DFT results

| crystal | space group | system | functional | remark | result | observed |
|---|---|---|---|---|---|---|
| MoRh2Co (100) | I4/mmm | 3.8 Å slab | r2SCAN+rVV10 | - | theoretical band gap 0.00 eV | - |
| RbKCaH4 | I4mm | neutral V_{Ca}, 35 atoms/cell | SCAN+rVV10 | - | net spin moment of the cell 2 μB; largest spin moment on one atom 0.308 μB | - |
| ordered Ge0.75Si0.25 | I-42d | neutral Si_{i}, 64-atom cell, Ge-rich growth conditions | r2SCAN+SOC | doubtful: it includes the strain energy of another functional's geometry | formation energy 4.47 eV | - |
| Ge5Si2C | Pm | - | DFT-LDA | - | density of states within about 0.4 eV of the Fermi level 0.105 states/eV per atom | - |
| SrCuBi (11-20) | P-6m2 | 9.1 Å slab | r2SCAN+rVV10+SOC | - | electron affinity 3.28 eV | - |
| SrRh2Bi2 | P21/m | - | GGA-PBEsol | - | density of states within about 0.2 eV of the Fermi level 0.623 states/eV per atom | - |
| ordered TaAs0.5P0.5 | Cm | - | PET-MAD-S 1.6 (machine-learned potential) | - | volume 16.5 Å³/atom | - |
| RbCu2Br3 | Cmcm | Se_{Br} (4-fold site), sublattice concentration 1/12 | HSE06 hybrid DFT | - | substitution energy 1.07 eV | - |
| UB2O6 | - | Be substituting for B in a sheet, 1 in 6 | GGA-PBEsol | - | lattice constant a 4.202 Å; lattice constant b 12.60 Å; height between the outermost atoms 3.547 Å; mean distance from the doped site to its 3 nearest neighbours 1.511 Å; change in area per atom 0.003 % | - |
| Na2UO3 (010) | C2/m | 5.1 Å slab | optB86b-vdW+U+SOC | - | largest spin moment on one atom 1.446 μB; largest orbital moment on one atom, in size 1.448 μB | - |
| BaS3 | Aea2 | (100) surface, 10.3 Å film | r2SCAN+D4 | - | theoretical band gap 1.43 eV | BaS3 (P-421m): band gap = 2.6 eV (film, 295 K, optical transmission) |
| Zr5TeS3 | Cm | - | PET-OMat-S (machine-learned potential) | - | transverse speed of sound in a polycrystal 2.719 km/s; elastic Debye temperature 324.0 K | - |